DFT results

ZrAuCu2Ni2 (space group Imm2) by SevenNet-0 (machine-learned potential) -> atomic volume 14 Å3/atom
ordered Pd4Ga3Sn0.5Ge0.5 (space group R3) by MACE-MPA-0 (machine-learned potential) -> atomic volume 16 Å3/atom
CaLa3Y4C16 (space group I4mm) by DFT (PBEsol) -> atomic volume 15 Å3/atom
WC-type niobium(III) nitride (space group P-6m2) by DFT (r2SCAN) -> atomic volume 11 Å3/atom [experiment: volume 10.44 Å³/atom (diffraction)]
NaTeAsO5 (space group P-1) by MACE-MPA-0 (machine-learned potential) -> atomic volume 15 Å3/atom
PrAgPb (space group P6_3mc) by DFT (r2SCAN) (remark: not the ground state) -> atomic volume 27 Å3/atom
Ru3Co3Rh2 (space group Pmm2) by DFT (PBEsol) -> atomic volume 12 Å3/atom
Sn3Si6C (space group Imm2) by PET-MAD-S 1.6 (machine-learned potential) -> atomic volume 22 Å3/atom
CaPtSi (space group P2_13) by DFT (r2SCAN) -> atomic volume 21 Å3/atom
ordered Si0.5Ge0.5O2 (space group C222_1) by hybrid DFT (HSE06) -> atomic volume 15 Å3/atom
CrTeSe4 (space group P2/m) by rev-vdW-DF2 -> atomic volume 23 Å3/atom
NbWMo2C2 (space group P2_1) by SevenNet-l3i5 (machine-learned potential) -> atomic volume 13 Å3/atom
Mn3Si (space group Pmmn) by DFT (PBEsol) (remark: doubtful) -> atomic volume 11 Å3/atom [experiment: Mn3Si (Fm-3m): volume 11.67 Å³/atom (diffraction)]
ordered Mg0.8Zn0.2Y (space group P4/mmm) by DFT (r2SCAN) -> atomic volume 27 Å3/atom
CsIBr (space group Cm) by AM05 -> atomic volume 54 Å3/atom
Ca2AuO2Cl (space group R-3m) by DFT (r2SCAN) -> atomic volume 19 Å3/atom